Crystal  Symmetry  Functional  Mean atomic volume [Å^3/atom]  experimental value
cubic ZrO2  Fm-3m  rigid-ion Morse (force field)  11  volume 10.99 Å³/atom (diffraction)